Computed values

Task: estimate the rev-vdW-DF2 result for PbNiCl4 (C2/m) (-3% biaxial strain in the (100) plane).
Answer: average volume per atom 23.4 Å^3/atom

Q: What does PET-OMat-S+D3(BJ) (machine-learned potential) give for Sn2TiS3Se3 (P3m1, #156) (+2.4% (0001) biaxial strain)?
A: The average volume per atom is 23.3 Å^3/atom.

Task: estimate the PBE+D3(BJ) result for TiNbI8 (C2).
Answer: average volume per atom 36.1 Å^3/atom

Q: What does MACE-MPA-0 (machine-learned potential) give for NbTaO5 (P2/m, #10) (under 20 GPa pressure)?
A: The average volume per atom is 11.6 Å^3/atom.

Q: What does PBE+D3(BJ) give for ScSe (F-43m, #216)?
A: The average volume per atom is 26.7 Å^3/atom.
Measurements on ScSe (Fm-3m) find a volume of 20.09 Å³/atom (diffraction).

Q: What does PBEsol give for Zr2BaSrO6 (Pmm2, #25)?
A: The average volume per atom is 14.4 Å^3/atom.

Q: What does PET-OMat-S (machine-learned potential) give for AlYO3 (R-3c, #167) (-1.5% (0001) biaxial strain)?
A: The average volume per atom is 10.1 Å^3/atom.
Experiment gives unstrained AlYO3 (P63/mmc) a volume of 12.34 Å³/atom (diffraction).

Task: estimate the PBE+U result for NiCr3P4O16 (Pm, #6).
Answer: average volume per atom 11.3 Å^3/atom

Task: estimate the PBE result for In2Zn2MgO6 (R3m, #160) (+2.4% (0001) biaxial strain).
Answer: average volume per atom 13.7 Å^3/atom

Q: What does MACE-MPA-0+D3(BJ) (machine-learned potential) give for PtSnS4 (P2/m, #10)?
A: The average volume per atom is 20.5 Å^3/atom.

Task: estimate the CHGNet 0.3.0 (machine-learned potential) result for ThB12 (Fm-3m, #225) (+1.2% (111) biaxial strain).
Answer: average volume per atom 8.6 Å^3/atom

Task: estimate the PBEsol result for VTa2Ti2N5 (I4mm, #107).
Answer: average volume per atom 9.7 Å^3/atom

Task: estimate the PBE+D3(BJ) result for AlGaPSb (P3m1, #156).
Answer: average volume per atom 24.2 Å^3/atom

Task: estimate the LDA result for cubic GaSb.
Answer: average volume per atom 27.6 Å^3/atom

Task: estimate the MACE-MPA-0 (machine-learned potential) result for LiNaB2O4 (C2, #5).
Answer: average volume per atom 8.2 Å^3/atom

Task: estimate the PET-OMat-S+D3(BJ) (machine-learned potential) result for GaAlAsSb (R3m).
Answer: average volume per atom 26.1 Å^3/atom